HSE06 hybrid DFT gives Mg4WTe3O16 (C2) (biaxial ε∥ = -1%, (001) plane) an a of 9.290 Å, a b of 11.12 Å, a lattice constant c of 6.690 Å, a density ρ of 5.898 g/cm3, a mean nearest-neighbour distance of 1.894 Å and a d_min(Te–first shell) of 1.832 Å. rev-vdW-DF2 predicts that V2CrS4Se2 (P3m1) has an a of 3.169 Å, a lattice constant c of 18.70 Å, a density ρ of 4.492 g/cm3, a mean nearest-neighbour distance of 2.374 Å, a d_min(Se–first shell) of 2.416 Å and a longest Se–neighbour distance in the first coordination sphere of 2.418 Å. HSE06 hybrid DFT predicts that rock-salt YN (Fm-3m) has an a of 4.877 Å, a density ρ of 5.892 g/cm3, a mean nearest-neighbour distance of 2.439 Å, a d_min(Y–first shell) of 2.439 Å and a longest Y–neighbour distance in the first coordination sphere of 2.439 Å. Experiment gives it a = 4.877 Å (NaCl type, 296 K) and a density of 5.9 g/cm³ (cubic, theoretical density). r2SCAN meta-GGA predicts that foordite Nb2SnO6 has an a of 17.18 Å, a b of 4.889 Å, a lattice constant c of 5.586 Å, a density ρ of 5.673 g/cm3, a mean nearest-neighbour distance of 1.911 Å and a β angle of the conventional unit cell of 91.41 °. In experiments on Nb2SnO6 (C2/c), a = 17.12 Å (film, 20 nm, X-ray diffraction, on the paper's own axes).